At the DFT (r2SCAN) level, beta-InSe in P63/mmc shows a compression modulus of 19 GPa. When InSe (3-layer polytype, R3m) is measured, the bulk modulus is 24 GPa (single crystal, single-crystal X-ray diffraction under pressure). According to r2SCAN+rVV10, magnesium zinc germanide (MgZnGe) in P4/nmm has a compression modulus of 71 GPa.